Simulation summary

1. MoN2Ti in Pmmn, (101)-oriented surface: DFT (r2SCAN) surface energy 2.46 J/m²
2. Ba3In2P4 in C2/c, (101)-oriented surface: DFT (r2SCAN) surface energy 0.44 J/m²
3. Cl2GeLa2 in P-3m1: DFT (r2SCAN) density 4.59 g/cm³, energy above competing phases -15 meV/atom, cohesive energy 4.85 eV/atom
4. Ga4GeTe3 in Pm-3m: r²SCAN+rVV10 bulk modulus 59 GPa
5. AgBaGa6 in P4/mmm, (211)-oriented surface: DFT (r2SCAN) surface energy 0.82 J/m²
6. CuGeY2 in Amm2: DFT (r2SCAN) net moment 0.00 μB per atom
7. B2O5SrZn in C2: DFT (r2SCAN) shear modulus 31 GPa, Young's modulus 81 GPa
8. gamma-Ge4O9Pb: Boltzmann equation in r²SCAN share of the lattice thermal conductivity that is tunnelling between modes at 300 K by the Boltzmann equation in r2SCAN 10.96 %, ratio of the best direction's lattice thermal conductivity to the worst's at 300 K by the Boltzmann equation in r2SCAN 2.00, lattice thermal conductivity in its worst direction at 300 K by the Boltzmann equation in r2SCAN 2.44 W/(m K), mean width of the phonons, as a share of their frequency, at 300 K by the Boltzmann equation in r2SCAN 1.94 %, mean lattice thermal conductivity in r2SCAN at 300 K 3.42 W/(m K)
9. CoAl6 in Cmcm, (201) surface, no spin: DFT-PBEsol surface energy 1.13 J/m²
10. FeZn in P4/mmm, transition: Curie: r²SCAN linear response, Monte Carlo Curie temperature by linear response 1067 K
11. AlGa2N3 in Cmc2_1: r²SCAN+D4 density 5.26 g/cm³, energy above competing phases 1 meV/atom
12. CuFeO3 in R-3: r²SCAN+U free path beyond which half of the heat is carried at 300 K by the Boltzmann equation in r2SCAN+U 56.5 nm, share of the heat-carrying phonons' scattering that is by four-phonon collisions at 300 K by the Boltzmann equation in r2SCAN+U 3.6 %
13. GeInSe in R-3m: AMSET without the carriers' screening of phonons (r²SCAN's bands fitted to HSE06's, with spin-orbit coupling) Seebeck coefficient with 10¹⁹ holes per cm³ at 900 K by AMSET 341 μV/K, rate at which polar phonons scatter holes in the pure crystal at 900 K 85.0 per ps, share of polar phonons in the pure crystal's scattering of holes at 900 K 83 %
14. ZrNiIn in P-62m: DFT (r2SCAN) density 8.30 g/cm³, energy above competing phases 12 meV/atom, cohesive energy 4.72 eV/atom, states at Fermi level 0.32 per eV per atom
15. CuGe4Hf2 in Cmcm: DFT (LDA) energy of formation -0.53 eV per atom
16. spinel Mg2O4Si, temperature: 300: hybrid DFT (HSE06) lattice thermal conductivity in its best direction at 300 K by the Boltzmann equation in HSE06 30.49 W/(m K), mean lattice thermal conductivity with one isotope of each element at 300 K by the Boltzmann equation in HSE06 31.37 W/(m K), share of the heat-carrying phonons' scattering that is by four-phonon collisions at 300 K by the Boltzmann equation in HSE06 3.7 %, free path beyond which half of the heat is carried at 300 K by the Boltzmann equation in HSE06 56.6 nm, lattice thermal conductivity along a at 300 K by the Boltzmann equation in HSE06 30.49 W/(m K), lattice thermal conductivity along b at 300 K by the Boltzmann equation in HSE06 30.49 W/(m K) [observed: Mg2O4Si (forsterite, Pnma): thermal conductivity = 5.13 W/(m K) (295 K)]
17. CdCu2PbSTe3 in Cm, (111)-oriented surface: r²SCAN+rVV10 surface energy 0.43 J/m²
18. SrSnO3 in R-3: DFT (r2SCAN) volume 14.7 Å³ per atom [observed: SrSnO3 (Pnma): volume = 13.07 Å³/atom (diffraction)]
19. GeAsSe in Pnna: r²SCAN's bands fitted to HSE06's (with spin-orbit coupling) band gap of the bands used, in HSE06 with spin-orbit coupling 2.24 eV
20. BeS4Zn3 in R3m, (11-20)-oriented surface: DFT (r2SCAN) surface energy 0.49 J/m²
21. F4FeZn in Cmmm, start: r²SCAN+U: spin-polarised G0W0@r²SCAN+U (with r²SCAN+U's spin-orbit coupling added) margin from the conduction edge up to the lowest empty d level by G0W0 from r2SCAN+U with spin-orbit coupling 2.23 eV
22. CdSSeZn in R3m: Boltzmann equation in r²SCAN+rVV10 share of the lattice thermal conductivity that is tunnelling between modes at 300 K by the Boltzmann equation in r2SCAN 0.79 %, ratio of the best direction's lattice thermal conductivity to the worst's at 300 K by the Boltzmann equation in r2SCAN 1.12, lattice thermal conductivity in its worst direction at 300 K by the Boltzmann equation in r2SCAN 8.99 W/(m K), mean width of the phonons, as a share of their frequency, at 300 K by the Boltzmann equation in r2SCAN 1.21 %, mean lattice thermal conductivity at 300 K by the Boltzmann equation in r2SCAN 9.71 W/(m K)
23. Cd4Se5Zn in I-4, temperature: 900, bands: hse06, carriers: electrons, doping: 19: AMSET without the carriers' screening of phonons (r²SCAN's bands fitted to HSE06's, with spin-orbit coupling) Seebeck coefficient with 10¹⁹ electrons per cm³ at 900 K by AMSET -186 μV/K, peak power factor with electrons at 900 K by AMSET 4.7 μW/(cm K²), peak power factor with electrons at 900 K by AMSET along the best axis 4.7 μW/(cm K²), ratio of the best axis's peak power factor with electrons at 900 K by AMSET to the worst axis's at that doping 1.0, peak figure of merit with electrons at 900 K for an assumed lattice 0.33
24. KNdO2 in R-3m: PBEsol, with HSE06's band energies weighted electron mobility, the mobility times the density-of-states mass to the power 3/2 65 cm²/(V s), electron mobility along c, where the crystal is tetragonal, trigonal or hexagonal 30 cm²/(V s)